Calculated properties

* CdGa4O8Zn [No. 216], -1.2% (110) biaxial strain: HSE06@PBE theoretical minimum direct band gap 3.625 eV
* Ge3Si [No. 166]: HSEsol theoretical minimum direct band gap 0.942 eV
* GaInSe2 [No. 187], at the lattice parameters of InGaS2: PBE+D3(BJ) theoretical minimum direct band gap 0.873 eV
* Ag4O7V2 [No. 164]: HSE06 hybrid DFT theoretical minimum direct band gap 2.073 eV
* cubic O3SrTi, +4.5% (001) biaxial strain: GW (G0W0 from LDA) theoretical minimum direct band gap 3.469 eV; vs measured: unstrained O3SrTi (cubic perovskite, Pm-3m): smallest direct gap = 3.75 eV
* Ge2PbSe4Sn [No. 6], +2.25% (001) biaxial strain: HSE03 theoretical minimum direct band gap 1.066 eV
* BaSrTi2O6 [P4mm]: GW (G0W0 from PBE) theoretical minimum direct band gap 3.832 eV; vs measured: BaSrTi2O6 (alloy, Pm-3m): smallest direct gap = 3.96 eV (film, optical transmittance)
* SnGeSSe [Pmc21], +2% biaxial strain in the (001) plane: GW (G0W0 from PBE) theoretical minimum direct band gap 1.208 eV
* GaN4ScY2 [No. 166]: PBE0 theoretical minimum direct band gap 3.128 eV
* α-NaS: GGA-PBEsol theoretical minimum direct band gap 1.676 eV
* S4SnTi [No. 164], at the lattice parameters of ZrSnS4: GGA-PBE theoretical minimum direct band gap 0.369 eV
* GeSe2Sn [No. 36]: SCAN theoretical minimum direct band gap 0.354 eV